Task: estimate the rev-vdW-DF2 result for HgSnS [Cmcm, #63] (P = 1.5 GPa).
Answer: density of electronic states g(E) within roughly 0.2 eV on either side of the Fermi level 0.119 states/eV per atom

Task: estimate the PBEsol result for V3In [P4/mmm, #123] (at the lattice parameters of Nb3In).
Answer: bulk elastic modulus 39 GPa

Q: What does TASK give for Ti3Nb3CN5 [P3m1, #156] (at the lattice parameters of Ti3Cr3CN5)?
A: The density of electronic states g(E) within roughly 0.4 eV on either side of the Fermi level is 0.379 states/eV per atom.

Q: What does HSE06 give for RbCdInCl6 [P312, #149]?
A: The computed E_gap is 5.10 eV.

Q: What does PBEsol give for VPd5Te [P4/mmm, #123] (under uniaxial strain of +0.75% in the [001] direction)?
A: The avg. transverse strain ε_T is -0.287 %.

Q: What does PBEsol+U give for BaAl2V2O8 [P-3, #147]?
A: The magnetic moment is 0.15 μB per atom.

Task: estimate the r²SCAN result for VTi5C6 [C2/m, #12] (under biaxial strain of -0.75% in the (100) plane).
Answer: volume per atom 9.8 Å^3/atom

Task: estimate the r2SCAN+D3(BJ) result for CuAsSe4 [C2/m, #12].
Answer: mean radius of the first coordination shell around the selenium site 2.564 Å

Q: What does r2SCAN+rVV10 give for W2TiMoTe8 [P3m1, #156] (under uniaxial strain of +0.8% in the [1-100] direction)?
A: The density of electronic states g(E) within roughly 0.4 eV on either side of the Fermi level is 0.220 states/eV per atom, the strain energy per atom is 0.484 meV/atom and the applied uniaxial stress (σ > 0 for tension) is 0.823 GPa.

Q: What does SevenNet-l3i5 (machine-learned potential) give for HgF [I4/mmm, #139] (remark: doubtful: it includes the strain energy of another functional's geometry)?
A: The E_f is -1.21 eV/atom.
Experiment gives it a formation enthalpy of -485 kJ/mol for Hg2F2.

Task: estimate the BEEF-vdW result for CuS [P21/c, #14] (at the lattice parameters of AuS).
Answer: density of electronic states g(E) within roughly 0.4 eV on either side of the Fermi level 0.594 states/eV per atom

Q: What does PBEsol give for RbScGaF7 [Imma, #74]?
A: The median energy of optical transitions is 12.42 eV and the ΔE relative to the Amm2 configuration is -8.802 meV/atom.

Q: What does vdW-DF2 give for LaW2Si2C [P4/mmm]?
A: The volume per atom is 17.5 Å^3/atom.

Task: estimate the BEEF-vdW result for Ag2ZnGeSe2Te2 [C2, #5] (at the lattice parameters of Ag2ZnSiSe2Te2) (remark: doubtful: the gap is so narrow that the bands may be crossed or inverted).
Answer: computed min. direct gap 0.052 eV

Task: estimate the HSE06 result for CuInTe2 [Pmn21, #31] (under biaxial strain of -3% in the (001) plane).
Answer: volume per atom 29.9 Å^3/atom
In experiments on unstrained CuInTe2 (I-42d), the volume is 29.33 Å³/atom (diffraction).

Q: What does SevenNet-l3i5 (machine-learned potential) give for GdCoPb5 [P4/mmm, #123] (+2% (001) biaxial strain, out-of-plane dimension fixed)?
A: The strain energy per atom is 7.348 meV/atom and the ⟨σ_∥⟩ (tension positive) is 2.053 GPa.

Task: estimate the PBEsol result for Be2SnGeAs4 [I-4].
Answer: CBM effective mass 0.29 m0

Task: estimate the PBEsol result for ZrNbGe2 [P-6m2, #187] (P = 5 GPa).
Answer: unit cell dimension a 3.895 Å, unit cell dimension c 5.505 Å, mass density 7.564 g/cm³ and mean NN distance 2.620 Å

Task: estimate the LDA+SOC result for GeC [P-4m2, #115] (at the lattice parameters of SiC).
Answer: density of electronic states g(E) within roughly 0.2 eV on either side of the Fermi level 0.300 states/eV per atom

Q: What does SOGGA11 give for FeC6Ge2N6 [P-3, #147] (remark: doubtful)?
A: The CBM effective mass is 1.98 m0.

Task: estimate the OFR2 result for Ba2SrScO6 [Fm-3m] (at 6 GPa).
Answer: density of electronic states g(E) within roughly 0.2 eV on either side of the Fermi level 1.384 states/eV per atom

Q: What does vdW-DF2 give for Zr3VN [C2/m, #12]?
A: The density of electronic states g(E) within roughly 0.2 eV on either side of the Fermi level is 0.858 states/eV per atom.

Task: estimate the AM05 result for TaNbCo4 [P-3m1].
Answer: density of electronic states g(E) within roughly 0.4 eV on either side of the Fermi level 1.526 states/eV per atom, spin polarization near the Fermi level -11.50 % and highest spin moment of any atom 0.946 μ_B

Task: estimate the PBEsol result for Pd4Si [P4/nmm, #129] (+1.2% shear deformation between [100] and [001]).
Answer: density of electronic states g(E) within roughly 0.2 eV on either side of the Fermi level 0.393 states/eV per atom, strain energy per atom 0.386 meV/atom and shear stress σ_s 0.692 GPa